Calculated properties

Task: estimate the PBE result for orthorhombic Al3Ni3Zr2Y (space group #44) ((001) in-plane biaxial strain of -2.4%).
Answer: cell length a 6.960 Å, b-axis length 11.80 Å, c-axis length 7.145 Å, D_calc 5.982 g/cm3, mean nearest-neighbour distance 2.570 Å and d_min(Ni–first shell) 2.412 Å

Q: What does PBEsol give for hcp yttrium (space group #194)?
A: The cell length a is 3.598 Å, the c-axis length is 5.598 Å, the D_calc is 4.705 g/cm3 and the mean nearest-neighbour distance is 3.485 Å.
When Y (P63/mmc) is measured, a = 3.645, c = 5.731 Å (α, hcp, 298 K) and the density is 4.472 g/cm³ (293 K).

Q: What does PBEsol give for D023 zirconium trialuminide (pressure: 5 GPa)?
A: The mean atomic volume is 16 Å³/atom.
Experiment gives ZrAl3 (I4/mmm) at ambient pressure a volume of 17.26 Å³/atom (diffraction).

Task: estimate the rigid-ion Morse (force field) result for monoclinic SnZrSr2O6 (space group #12) ((001) in-plane biaxial strain of +0.75%).
Answer: mean atomic volume 14 Å³/atom

Q: What does rVV10 give for hexagonal rhenium ditelluride (space group #194)?
A: The cell length a is 3.748 Å, the c-axis length is 13.47 Å, the D_calc is 8.948 g/cm3, the mean nearest-neighbour distance is 2.736 Å and the shortest Re nearest-neighbor distance is 2.736 Å.
In the lab, ReTe2 (orthorhombic, Pbca) shows a density of 9.712 g/cm³ (calculated from lattice constants).

Q: What does PBEsol give for rhombohedral MnFeSSe (space group #160)?
A: The mean atomic volume is 14 Å³/atom.

Task: estimate the HSE06 result for orthorhombic PbSi3O8 (space group #65).
Answer: calculated smallest direct gap 3.244 eV

Task: estimate the LAK result for cubic manganese ditelluride (space group #205) (ε_biax = +3% in the (110) plane, all other strains zero).
Answer: N(E) within ~0.4 eV of E_F 0.581 states/eV per atom, spin polarisation in the vicinity of the Fermi level 2.80 % and highest spin moment of any atom 4.070 Bohr magnetons
Experiment gives unstrained MnTe2 (Pa-3) an ordered moment of 4.28 μB (for Mn, at 4 K).

Q: What does LDA give for rhombohedral NbTaK2O6 (space group #160) ((0001) in-plane biaxial strain of -0.75%) (remark: doubtful)?
A: The calculated bandgap is 2.1 eV.
In the lab, unstrained KTa0.5Nb0.5O3 (alloy) shows a band gap of 3.6 eV.

Task: estimate the PBE result for triclinic Ta4O5S5 (space group #2).
Answer: enthalpy of formation -1.6 eV/atom

Task: estimate the PET-MAD-S 1.6 (machine-learned potential) result for hexagonal cadmium(II) telluride (space group #194).
Answer: Debye temperature derived from elastic moduli 90.72 K
In experiments on CdTe (F-43m), the Debye temperature is 162 K.

Task: estimate the PET-OMat-S (machine-learned potential) result for tetragonal NiPdGeSi (space group #99).
Answer: mean atomic volume 14 Å³/atom

Q: What does r2SCAN give for tetragonal Ti2AlLiO6 (space group #123)?
A: The mean atomic volume is 11 Å³/atom.

Q: What does PBE+SOC give for B2 CoAl (space group Pm-3m)?
A: The N(E) within ~0.2 eV of E_F is 0.376 states/eV per atom.

Task: estimate the LDA result for theta-Ga2Cu ((001) in-plane biaxial strain of +4.5%).
Answer: mean atomic volume 16 Å³/atom
As measured, unstrained Ga2Cu (P4/mmm) has a volume of 15.59 Å³/atom (diffraction).

Task: estimate the HSE06 result for trigonal lanthanum scandium oxide (space group #164) (with the lattice vectors of LaYO3).
Answer: calculated bandgap 4.7 eV
When unstrained LaScO3 (Pnma) is measured, the band gap is 6.0 eV (onset of optical conductivity).

Q: What does PBEsol give for tetragonal AgAuSb (space group #129)?
A: The enthalpy of formation is 0.0 eV/atom.

Q: What does PET-OMat-S (machine-learned potential) give for hexagonal SiGe (space group #187) (ε_[11-20] = +1.6%, uniaxial)?
A: The lowest optical-branch frequency at the BZ center (negative for an imaginary mode) is 51.20 cm-1.

Q: What does PBE give for tetragonal Na2KPS4 (space group #121) (with the lattice vectors of KAg2PS4)?
A: The stiffness matrix element C11 is 70.10 GPa, the stiffness matrix element C12 is 41.45 GPa, the stiffness matrix element C13 is 32.03 GPa, the stiffness matrix element C33 is 25.28 GPa and the stiffness matrix element C44 is 8.96 GPa.

Q: What does PBEsol give for tetragonal Au2Sc (space group #139) (remark: without LO-TO splitting)?
A: The highest Γ-point phonon frequency is 219 cm-1.

Q: What does RPBE+SOC give for rock-salt hafnium mononitride (space group #225)?
A: The stiffness matrix element C44 is 111.0 GPa, the Poisson's ratio (Voigt–Reuss–Hill average) is 0.257, the polycrystalline longitudinal sound velocity is 5.772 km/s, the transverse elastic wave velocity in the polycrystal is 3.300 km/s and the Debye temperature derived from elastic moduli is 477.5 K.
In the lab, it shows a C44 of 150 GPa (295 K, neutron scattering), a Poisson's ratio of 0.25 (cubic) and a Debye temperature of 291 K (NaCl type, 298 K, diffraction, X-ray Debye-Waller factors).

Q: What does PBE give for orthorhombic Ti2SiGe (space group #47) ((001) in-plane biaxial strain of +3%)?
A: The N(E) within ~0.2 eV of E_F is 0.586 states/eV per atom and the mean biaxial stress (tension positive) is 4.440 GPa.

Q: What does PBEsol give for bcc potassium metal?
A: The mean atomic volume is 71 Å³/atom.
Measurements on it find a volume of 75.62 Å³/atom (diffraction).

Task: estimate the LDA result for monoclinic PbSi5Ge5C (space group #8).
Answer: calculated bandgap 0.0 eV